Computed values

formula & space group & case & theory & remark & result & measured \\
\hline
monoclinic BaNbP2O8 & C2/m & neutral oxygen-site vacancy (site 1 of 3), 36 atoms per supercell & PBEsol & - & near-Fermi-level density of states (DOS, window half-width ≈ 0.4 eV) 0.320 states/eV per atom & - \\
Al & R-3m & - & r²SCAN & - & volume per atom 16.0 Å³ per atom & Al (Fm-3m): volume = 16.41 Å³/atom (diffraction) \\
monoclinic CaBiO2Cl & P2_1/m & (010)-oriented surface, 8.2 Å thick film & SevenNet-l3i5+D3(BJ) (machine-learned potential) & - & surface energy σ 0.69 J/m2 & - \\
monoclinic In5GaAs3Sb3 & Cm & neutral antimony-site vacancy (next to 4 In), supercell size: 36 atoms, reference: pure elements & PBEsol & doubtful & energy of formation 1.84 eV & - \\
rhombohedral Sr3B2O6 & R-3c & gallium substituting for boron, 1 out of 8 & HSE06 & - & a 9.133 Å; cell length c 12.67 Å; average nearest-neighbor distance at the 3-coordinate dopant site 1.759 Å; atomic volume change ΔΩ/Ω0 1.843 % & - \\
monoclinic Ag7AuCuSn2 & Cm & - & HSE06 & - & calculated energy band gap 0.00 eV & - \\
Ca2Pt4CuGe3 & P-4m2 & neutral Pt vacancy (site 2 of 3), 30-atom cell, from the pure elements & BEEF-vdW & doubtful: it includes the strain energy of another functional's geometry & energy of formation 0.75 eV & - \\
monoclinic Ni3AgSn3 & Cm & - & r²SCAN & - & smallest interatomic separation 2.530 Å & - \\
VCr & Cmmm & (010) surface, 6.2 Å film & r²SCAN+rVV10 & - & near-Fermi-level density of states (DOS, window half-width ≈ 0.2 eV) 1.145 states/eV per atom & - \\
rhombohedral LiNi2IO6 & R3 & neutral lithium-site vacancy, 40 atoms per supercell & r²SCAN & - & total spin moment ms of the cell 1 μ_B; largest atomic spin magnetic moment 1.665 μ_B & - \\
monoclinic PtTe2 & C2/m & niobium substituting for platinum, 1 out of 12 & optB88-vdW & - & near-Fermi-level density of states (DOS, window half-width ≈ 0.4 eV) 0.356 states/eV per atom & - \\
TaNbCrRu & - & (110)-oriented film, t ≈ 11 Å, outermost Cr atoms replaced with Mn & SG4 & - & electron work function 4.50 eV & - \\
tetragonal ZrPt6Ag & P4/mmm & - & PET-OMat-S (machine-learned potential) & - & volume per atom 16.3 Å³ per atom & - \\
monoclinic Cu2Ni5 & C2/m & - & PBEsol & doubtful: two programs disagree under PBEsol & near-Fermi-level density of states (DOS, window half-width ≈ 0.4 eV) 1.410 states/eV per atom & - \\
orthorhombic Pt2Cu5Ge & Pbam & (100)-oriented surface, 7.9 Å thick film & HSEsol & doubtful: it includes the strain energy of another functional's geometry & surface energy σ 1.76 J/m2 & - \\
tetragonal RuPt4Pd3 & I4/mmm & neutral carbon in an interstitial position, 32 atoms per supercell & r²SCAN+SOC & - & near-Fermi-level density of states (DOS, window half-width ≈ 0.4 eV) 1.232 states/eV per atom & - \\
cubic Cs2OsCl6 & Fm-3m & - & HSE06 & - & net spin moment 0.22 Bohr magnetons per atom & - \\
alpha-Cu3V2O8 & P-1 & silicon substituting for vanadium, 1 out of 4 & M06-SX & doubtful & calculated largest Eg near the Fermi energy 1.730 eV & undoped Cu3V2O8 (P-1): band gap = 2.18 eV (powder, diffuse reflectance) \\
monoclinic Sc2V2O7 & C2/m & - & OFR2 & - & calculated largest Eg near the Fermi energy 2.445 eV; calculated HOMO-LUMO gap 0.341 eV & - \\
Ta5W2 & R-3m & (0001) surface, 6.5 Å film & HSE06 & doubtful: it includes the strain energy of another functional's geometry & surface energy σ 3.65 J/m2 & - \\
tetragonal FeCoZn & I4mm & - & r²SCAN & - & calculated energy band gap 0.00 eV & - \\
orthorhombic Sr2GeO4 & Fddd & (010)-oriented surface, 7.8 Å thick film & HISS & - & calculated minimum vertical band gap 4.726 eV & - \\
TiMo11 & Cmmm & (010) surface, 13.2 Å film & HSE06 & - & calculated energy band gap 0.00 eV & - \\
monoclinic RhAg2F8 & C2/m & - & r²SCAN-L & doubtful: it includes the strain energy of another functional's geometry & formation energy from the elements -1.42 eV/atom & - \\